formula	space group	case	expt.	theory	remark	result
Rb3AuSe2	R-3c	-	-	an optimally tuned hybrid with spin-orbit coupling	-	calculated bandgap 4.06 eV
GaNb7O12	P1	-	-	DFT-r2SCAN	-	density ρ 6.70 g cm⁻³; decomposition energy (negative if stable) 167 meV per atom; crystal binding energy relative to isolated atoms 6.49 eV atom⁻¹; total density of states (TDOS) at E_F 0.18 per eV per atom
HgZn2BeTe4	No. 121	-	-	G0W0 from r²SCAN (with r²SCAN's spin-orbit coupling added)	-	calculated min. direct gap (G0W0, incl. SOC) 1.99 eV; calculated G0W0+SOC direct–fundamental gap difference 0.00 eV
copper gallium telluride (210) surface	No. 33	-	-	r²SCAN+rVV10	may be polar	surface formation energy 0.51 J/m²
KNO3	P4332	-	KNO3 (R3m): volume 15.04 Å³/atom (123 K, diffraction)	r²SCAN+rVV10	-	average volume per atom 35.9 Å3/atom
CsReO4	Pbcn	(010) surface	-	r²SCAN+rVV10	-	surface formation energy 0.17 J/m²
boron monoselenide	No. 160	-	-	DFT-HSE06	-	calculated bandgap 2.60 eV
TlV5S10	No. 8	-	-	DFT-r2SCAN	the magnetic order is undecided	maximum on-site magnetic moment 1.35 Bohr magnetons; volume magnetization μ_0M 0.19 T; min(E_non-FM) − E_FM 1 meV per magnetic atom
NiVTcO7	No. 198	-	-	r²SCAN+U+rVV10	-	E_f -1.65 eV atom⁻¹
NdPbGe	No. 63	-	-	DFT-r2SCAN	-	density ρ 8.71 g cm⁻³; decomposition energy (negative if stable) 42 meV per atom; total density of states (TDOS) at E_F 0.42 per eV per atom
CuPt-ordered In2AsP	-	-	-	DFT-r2SCAN	-	total magnetic moment per atom 0.00 μB/atom
LiGeB6	No. 64	-	-	DFT-r2SCAN	-	density ρ 3.31 g cm⁻³; crystal binding energy relative to isolated atoms 5.49 eV atom⁻¹
La2O2(O2)	No. 152	-	-	DFT-HSE06	-	calculated bandgap 5.29 eV
ZnTi4Se8I	R3m	-	-	r²SCAN+rVV10	-	density ρ 3.79 g cm⁻³; decomposition energy (negative if stable) 108 meV per atom; crystal binding energy relative to isolated atoms 4.28 eV atom⁻¹; total density of states (TDOS) at E_F 0.34 per eV per atom
KHf12B16Bi7	No. 156	-	-	r²SCAN+rVV10	-	density ρ 10.85 g cm⁻³; decomposition energy (negative if stable) 54 meV per atom; crystal binding energy relative to isolated atoms 6.32 eV atom⁻¹; total density of states (TDOS) at E_F 0.18 per eV per atom
titanium diantimonide (312) surface	No. 140	-	-	r²SCAN+rVV10	-	surface formation energy 1.14 J/m²
Ti3Ge (131) surface	No. 63	-	-	DFT-r2SCAN	-	workfunction 4.11 eV
Ti35N36	No. 156	-	-	DFT-PBEsol	-	density ρ 5.49 g cm⁻³; decomposition energy (negative if stable) 22 meV per atom; total density of states (TDOS) at E_F 0.40 per eV per atom
ThTiN2 (112) surface	No. 62	-	-	DFT-r2SCAN	-	surface formation energy 1.58 J/m²
Sr2Zr11CdAl2Bi2	I4/mmm	-	-	DFT-PBEsol	-	E_f -0.37 eV atom⁻¹
CePO4	P21/c	-	volume 12.48 Å³/atom (diffraction)	r²SCAN+U	-	average volume per atom 12.6 Å3/atom
LaTiF7	No. 4	-	-	DFT-HSE06	-	calculated bandgap 6.68 eV
Rb2HfO2(O2)	No. 15	-	-	DFT-r2SCAN	-	total magnetic moment per atom 0.00 μB/atom
BaPtAl	No. 198	-	-	DFT-r2SCAN	-	shear modulus G 14 GPa; Young's modulus (Y) 39 GPa
Pr2Y3Pt2Bi	No. 121	-	-	DFT-PBEsol	-	density ρ 8.96 g cm⁻³; total density of states (TDOS) at E_F 0.98 per eV per atom
Ta3Au2C2	No. 166	-	-	DFT-r2SCAN	-	E_f -0.48 eV atom⁻¹
Ti4Ge2C3	P-3m1	-	-	DFT-r2SCAN	-	calculated bandgap 0.00 eV
Sc3CoSb2	No. 62	-	-	DFT-r2SCAN	-	bulk modulus B_0 82 GPa
BaLu2Hf4S12	C2/m	element: S	-	r²SCAN+rVV10	-	formation energy of a surface S vacancy 4.54 eV
Cu2HgO4	No. 88	-	-	DFT-r2SCAN	-	density ρ 8.38 g cm⁻³; decomposition energy (negative if stable) 0 meV per atom; crystal binding energy relative to isolated atoms 3.36 eV atom⁻¹
TiGe	No. 62	He_i defect	-	DFT-r2SCAN	-	He binding energy (one added atom) -3.56 eV; change in cell volume induced by one extra helium atom 8.0 Å3; ΔM_tot of the cell on adding one He atom 0.00 Bohr magnetons
Ti3TaO3N (10-10) surface	No. 189	-	-	DFT-r2SCAN	-	surface formation energy 2.06 J/m²